First-principles data

tetragonal LaPd2Sb2 [P4/nmm, no. 129], +1% equibiaxial strain in (100); DFT (r2SCAN); volume: 23.1 Å³ per atom
orthorhombic CuCoNi2Al4 [Pmmm, no. 47], uniaxial [010] strain of -1%; PET-OMat-S (machine-learned potential); volume: 12.2 Å³ per atom
monoclinic In2AlAs3 [Cc, no. 9], +2% equibiaxial strain in (010); DFT-PBEsol; volume: 27.0 Å³ per atom
tetragonal TaWTe8 [P422, no. 89], uniaxial [001] strain of -0.5%; DFT-PBE; volume: 30.0 Å³ per atom
trigonal W3NbS5Se3 [P3m1, no. 156]; r2SCAN+D3(BJ); volume: 19.2 Å³ per atom
trigonal GaAlN2 [P3m1, no. 156], +0.8% equibiaxial strain in (0001); PET-OMat-S (machine-learned potential); volume: 11.3 Å³ per atom
InFeCrO4 [R3m]; MACE-MPA-0 (machine-learned potential); volume: 12.6 Å³ per atom
hcp Mg [P63/mmc], at 8 GPa; DFT (r2SCAN); volume: 19.3 Å³ per atom [experiment: Mg (P63/mmc) at ambient pressure: volume = 23.24 Å³/atom (diffraction)]
trigonal TiSn2S3Se3 [P3m1, no. 156], -0.8% equibiaxial strain in (0001); vdW-DF; volume: 25.8 Å³ per atom
monoclinic TiS3 (titanium trisulfide) [P21/m, no. 11]; r2SCAN+rVV10; volume: 18.6 Å³ per atom [experiment: volume = 18.12 Å³/atom (293 K, diffraction)]
K2Si3C [R32]; DFT-PBE; volume: 28.4 Å³ per atom
tetragonal Na6PbO5 [I4mm, no. 107]; MACE-MPA-0 (machine-learned potential); volume: 14.3 Å³ per atom [experiment: volume = 13.72 Å³/atom (diffraction)]
rhombohedral Mn4O3S3 [R32, no. 155], -1.5% equibiaxial strain in (0001); MACE-MPA-0 (machine-learned potential); volume: 14.9 Å³ per atom
PtNi3Ge2Si2 [Pm], +1% biaxial strain in the (100) plane; PET-OMat-S (machine-learned potential); volume: 13.8 Å³ per atom
hcp cobalt [P63/mmc, no. 194], +1.6% equibiaxial strain in (0001); AM05; volume: 10.5 Å³ per atom [experiment: unstrained Co (P63/mmc): volume = 11.08 Å³/atom (diffraction)]
trigonal SiGe [P3m1, no. 156], +1.6% equibiaxial strain in (0001); DFT-PBEsol; volume: 22.0 Å³ per atom